Within PBEsol+DMFT, Ta4NbVN6 (space group P-6) is found to have a calculated band gap of 0.00 eV. Within HSE06+D3(BJ), ReMo$_{2}$S$_{5}$Te (space group #8) is found to have an energy of formation of -0.74 eV per atom. Within EAM (force field), ZrPd3Au2 (space group Cmmm) (+2% biaxial strain in the (001) plane) is found to have an energy relative to the unstrained cell of 1.587 meV/atom and a mean in-plane stress, positive in tension of 0.679 GPa. intermetallic Sc$_{2}$ZnIn (space group #225) (with the lattice vectors of Sc$_{2}$ZnAl) was studied in WC, where its density of states within about 0.2 eV of the Fermi level equals 0.787 states/eV per atom and its mean Fermi velocity equals 2.554 10⁵ m/s. the hafnium tin oxide HfSnO$_{4}$ (space group #31) was studied in r²SCAN, where its volume equals 10.2 Å³ per atom. Within SevenNet-l3i5+D3(BJ) (machine-learned potential), B$_{4}$Se$_{4}$Cl$_{3}$F (space group #38) is found to have an energy of formation of -0.64 eV per atom. In the lab, CdSiO3 (P21/c) shows a volume of 12.62 Å³/atom (293 K, diffraction). CdSiO$_{3}$ (space group #148) was studied in PET-OMat-S (machine-learned potential), where its volume equals 10.8 Å³ per atom. Within SG4, PtGaSi (space group F-43m) is found to have an energy of formation of -0.56 eV per atom.